Task: estimate the PET-OMat-S (machine-learned potential) result for CuBiSe₂ [R3m, #160] (remark: without LO-TO splitting).
Answer: highest-frequency Γ mode without LO–TO splitting 176 cm-1

Task: estimate the DFT-PBEsol result for Cs2HgTe2 [Pbam].
Answer: VRH shear modulus G 4.71 GPa, E_VRH 12.31 GPa, isotropic Poisson ratio (VRH) 0.307, polycrystalline P-wave velocity 1.821 km s⁻¹ and v_t (polycrystal) 0.960 km s⁻¹

Q: What does DFT-r2SCAN give for ordered Mg₀.₅Cd₀.₅Ag [Fm3̄m, #225]?
A: The near-Fermi-level density of states (DOS, window half-width ≈ 0.2 eV) is 0.253 states/eV per atom, the mean Fermi velocity ⟨v_F⟩ is 14.29 10⁵ m/s, the VRH shear modulus G is 24.83 GPa, the E_VRH is 67.62 GPa, the elastic stiffness coefficient c11 is 90.00 GPa and the elastic stiffness coefficient c12 is 76.92 GPa.

Task: estimate the r²SCAN+D4 result for InAlN2 [Cm].
Answer: computed direct band gap 1.801 eV
In the lab, Al0.5In0.5N (alloy, wurtzite, P63mc) shows an optical gap of 2.56 eV (film, sputtered on sapphire, degenerate n-type 10^20-10^21 cm-3, Burstein-Moss shifted).

Task: estimate the DFT-PBEsol result for NaLiNb2O6 [R3] (remark: doubtful: it includes the strain energy of another functional's geometry).
Answer: ΔH_f -2.59 eV atom⁻¹

Task: estimate the PET-OMat-S (machine-learned potential) result for Mo3Cr3Ge2 [R32].
Answer: elastic stiffness coefficient c44 110.7 GPa, isotropic Poisson ratio (VRH) 0.307, polycrystalline P-wave velocity 6.502 km s⁻¹, v_t (polycrystal) 3.432 km s⁻¹ and Debye temperature from elastic wave velocities 477.7 K

Q: What does DFT (LDA) give for Ti8Al4CN3 [P2/m]?
A: The computed band-gap energy is 0.00 eV.

Task: estimate the DFT-r2SCAN result for ordered Hf₀.₅Ti₀.₅TaO₄ [C222, #21] (remark: doubtful).
Answer: near-Fermi-level density of states (DOS, window half-width ≈ 0.4 eV) 0.272 states/eV per atom and spin polarisation in the vicinity of the Fermi level 60.23 %

Q: What does revPBE give for a free-standing 2D crystal of VOBr?
A: The total magnetic moment per atom is 0.67 Bohr magnetons per atom.

Q: What does DFT (LDA) give for HfMoCAs [P3m1, #156]?
A: The cell volume per atom is 13.9 A^3/atom.

Task: estimate the DFT (LDA) result for a sheet of SnSe2.
Answer: average nearest-neighbor distance 2.685 angstrom, height difference Δz between the highest and lowest atoms 3.156 angstrom, unit cell dimension a 3.763 angstrom and average Sn-site bond length (8 nearest neighbors) 2.955 angstrom

Task: estimate the DFT-PBE result for ordered W₀.₅Mo₀.₅N [Pmm2, #25].
Answer: cell volume per atom 10.3 A^3/atom

Task: estimate the PET-MAD-S 1.6 (machine-learned potential) result for ordered AgSn₀.₅Si₀.₅ [Pmn2₁, #31].
Answer: bulk modulus B_0 70 GPa

Task: estimate the rev-vdW-DF2 result for SnSi3C6 [R3m].
Answer: cell volume per atom 10.9 A^3/atom

Task: estimate the DFT-PBEsol result for InGaAlSb₃ [P3m1, #156] (+2% uniaxial strain along [1-100]).
Answer: unit cell dimension a 4.488 angstrom, lattice parameter c 10.82 angstrom, ρ 5.146 g cm⁻³, average nearest-neighbor distance 2.684 angstrom, d_min(Ga–first shell) 2.660 angstrom and longest Ga–X distance (X = first-shell neighbor) 2.713 angstrom

Q: What does GW (G0W0 from PBEsol) give for I-AuBr [I4₁/amd, #141] (+3.6% shear strain between [001] and [100])?
A: The computed band-gap energy is 2.35 eV.

Q: What does DFT-PBE give for Y₂O₃ [R3̄c, #167] (+1.5% biaxial strain in the (0001) plane)?
A: The static dielectric constant ε_0 is 18.1.
Measurements on unstrained Y2O3 (Ia-3) find a static permittivity of 15 (approximate value).

Q: What does WC give for rock-salt AgBr [Fm3̄m, #225]?
A: The electron effective mass m* is 0.18 m_e.
In experiments on it, the electron mass is 0.288 m_e (rocksalt, polaron mass, cyclotron resonance).

Q: What does DFT-r2SCAN give for Cu2SnTe3 [Cc]?
A: The near-Fermi-level density of states (DOS, window half-width ≈ 0.4 eV) is 0.183 states/eV per atom.

Q: What does Stillinger-Weber (force field) give for 15R-ZnS (at 6 GPa)?
A: The cell volume per atom is 18.8 A^3/atom.
As measured, ZnS (15-layer polytype, R3m) at ambient pressure has a volume of 19.85 Å³/atom (diffraction).

Q: What does DFT-r2SCAN give for Sr₃HfTi₂O₉ [P4/mmm, #123]?
A: The cell volume per atom is 12.6 A^3/atom.

Task: estimate the DFT (LDA) result for CoTiF₆ [P4/mmm, #123] (P4/mmm order with 67% unlike pairs).
Answer: total magnetic moment per atom 0.38 Bohr magnetons per atom

Q: What does DFT (LDA) give for BaSO₃ [P2₁/m, #11] (on the lattice of PbSO3)?
A: The computed direct band gap is 3.981 eV.

Q: What does Tersoff (force field) give for 4H-SiC (+3.6% biaxial strain in the (0001) plane)?
A: The cell volume per atom is 11.0 A^3/atom.
Experimentally, unstrained SiC (R3m) has a volume of 10.33 Å³/atom (diffraction).